Ba4SbI2Cl3 in Cm, no. 8 was studied in HSE06, where its average volume per atom equals 45 Å3/atom.
CuCa2SrN in P4/mmm, no. 123 was studied in LAK, where its average volume per atom equals 25 Å3/atom.
Cu2NiSi in I4/mmm, no. 139 was studied in vdW-DF3-opt2, where its density of states within about 0.2 eV of the Fermi energy equals 0.354 states/eV per atom, its average electron speed at the Fermi level equals 6.507 10⁵ m/s, its arithmetic mean of the Voigt and Reuss shear moduli equals 50.69 GPa, its Hill-averaged Young's modulus equals 139.0 GPa, its elastic modulus C11 equals 221.5 GPa and its elastic modulus C12 equals 202.9 GPa.
Within PET-OMAD-S (machine-learned potential), Rh2OsNb in C2/m, no. 12 is found to have an ω_max(Γ) of the simulation cell of 222.1 cm⁻¹.
NbTi2GeSi5 in C2, no. 5 was studied in PBEsol, where its bulk elastic modulus equals 161 GPa.
chalcopyrite AlAgS2 was studied in PET-MAD-S 1.6 (machine-learned potential), where its average volume per atom equals 21 Å3/atom. Measurements on AlAgS2 (I-42d) find a volume of 20.80 Å³/atom (diffraction).
Within DD-PBE0+SOC, La3O4I in P4/mmm, no. 123 is found to have a computed lowest direct band-gap energy E_dir of 4.593 eV.
Within PBEsol, GaCuZr4C2 in P-6m2, no. 187 is found to have a ΔHf of -0.6 eV atom⁻¹.